formula	symmetry	case	method	remark	result	expt.
ThHf₂O₆	P3̄1m	-	HSE	-	calculated energy band gap 6.17 eV	-
Ba₂LaRuO₆	R3̄	-	HSE06@PBE	-	net magnetic moment μ 0.30 Bohr magnetons per atom	-
chalcopyrite CuGaTe2	I-42d	+0.8% biaxial strain in the (001) plane	PBE0	-	calculated energy band gap 1.69 eV	unstrained CuGaTe2 (chalcopyrite, I-42d): band gap 1.23 eV
ordered Sr₀.₅Ba₀.₅RuO₃	P4/mmm	-1.5% biaxial (001) strain at constant perpendicular cell length	GGA-PBEsol	-	net magnetic moment μ 0.32 Bohr magnetons per atom	-
CsCu₂Br₃	Cmcm	-1% [010] uniaxial strain	PET-OMAD-S (machine-learned potential)	-	volume 27.7 Å³ per atom	unstrained CsCu2Br3 (Cmcm): volume 29.52 Å³/atom (diffraction)
PbSnSTe	P4/mmm	pressure: 3 GPa	optB88-vdW	-	volume 29.6 Å³ per atom	-
HfMoN₂	P4/mmm	at the lattice parameters of HfZrN₂	GGA-PBEsol	without LO-TO splitting	top zone-centre optical mode 403 cm^-1	-
CoAgAl₂	P4/mmm	-	GGA-PBEsol	-	bulk modulus B0 138 GPa	-